Formula & Space group & System & Method & Result & experiment \\
\hline
titanium tin sulfide (TiSn$_3$S$_8$) & R$\bar{3}$m & neutral Sn monovacancy, 24-atom cell, from the pure elements & PET-OMAD-S (machine-learned potential) & defect formation energy 2.22 eV & - \\
HfO2 & P42/nmc & (100) surface, 3.6 Å film & rev-vdW-DF2 & ionization energy 6.42 eV & - \\
TiO2 & Pnma & (001) surface, 9.0 Å film & PBEsol & ionization energy 6.64 eV & TiO2 (P42/mnm): ionisation energy = 7.57 eV (single crystal, (001) face, UPS work function plus XPS valence-band edge) \\
NaSnP & P63mc & (11-20) surface, 3.8 Å film & PBE & ionization energy 3.78 eV & - \\
fcc indium & - & neutral interstitial O, 27-atom cell, from the pure elements & PBE & defect formation energy -1.80 eV & - \\
B3 aluminum arsenide & - & - & PET-OMAD-S (machine-learned potential) & volume 22.9 Å³/atom & volume = 22.67 Å³/atom (diffraction) \\
Si$_3$C$_2$Ge & P2$_1$ & neutral interstitial Li, 24-atom cell & r²SCAN & density of states within about 0.4 eV of the Fermi level 0.172 states/eV per atom & - \\
Nb-W compound NbW$_4$ & Fmmm & - & MACE-MPA-0 (machine-learned potential) & bulk modulus 329 GPa & - \\